ordered Mg₀.₅Zn₀.₅O (space group I4₁/amd)
functional: derived from HSE06, and from the study of doping limits (r²SCAN, against HSE06's band edges)
energy difference between the n-type and p-type doping limits: 3.26 eV

layered LiCrO2 (space group R-3m)
functional: r²SCAN+U
cell volume per atom: 8.7 Å³ per atom
measured: volume 8.76 Å³/atom (diffraction)

ordered Ga₀.₂Al₀.₈Sb (space group R3m)
functional: derived from HSE06, and from the study of doping limits (r²SCAN, against HSE06's band edges)
energy difference between the n-type and p-type doping limits: 2.14 eV

ordered CuTe₀.₂₅S₀.₇₅ (space group Pmn2₁), V_S[0] center
functional: r2SCAN
net magnetic moment of the vacancy supercell relative to the pristine supercell: 0.00 Bohr magnetons

CNbTi₃ (space group C2/m), Gaᵢ center
functional: r2SCAN
remark: with one Nb atom pushed out of its site
excess volume of the cell with one added Ga atom over the pristine cell: 17.8 Å³

Co₂PtTe₆ (space group P-31m)
functional: r²SCAN+rVV10
cell volume per atom: 23.3 Å³ per atom

inverse spinel nickel gallium oxide (space group Imma)
functional: HSE06 (on a learned potential's structures, which DFT didn't relax again where its forces were small, with any size correction from that potential's own relaxations, and in HSE06's lattice)
HSE06 migration barrier of interstitial Cu along the lowest-energy path: 0.561 eV

F₆NpTl₂ (space group Cmcm)
functional: r2SCAN
magnetic moment per atom: 0.00 μB/atom

(11-20) As₄Ga₄HgS surface (space group R3m)
functional: r²SCAN+rVV10
χ (semilocal DFT): 4.53 eV
IE (semilocal DFT): 5.26 eV

(10-10) CuSb₃Zr₅ surface (space group P6₃/mcm)
functional: r2SCAN
remark: on (10−10), with the saddle 0.25 eV below the gas
ΔE‡_diss from H₂(g) (r²SCAN): 0 eV

(11-23) N₂V₃ surface (space group R-3c)
functional: r2SCAN
remark: on (11−23), O next to V, H to N
r2SCAN dissociative adsorption energy of H₂O (adjacent fragments): -2.05 eV

Ca2ZnWO6 (space group P21/c)
functional: r²SCAN+U
cell volume per atom: 11.7 Å³ per atom